Computed values

r2SCAN predicts that InGa2P2Sb (Imm2) (-2.25% [010] uniaxial strain, lateral dimensions fixed) has a calculated energy gap of 0.64 eV.

HISS predicts that MgCdZnSe2S (P1) has a calculated energy gap of 3.08 eV.

HSE12 predicts that CdPt5As (P4/mmm) has a calculated energy gap of 0.00 eV.

In the lab, unstrained SnBr2 (Pnma) shows a band gap of 3.4 eV (powder, 300 K, diffuse reflectance). DD-PBE0+SOC predicts that SnBr2 (C2/m) (-1.5% uniaxial strain along [100]) has a calculated energy gap of 2.60 eV.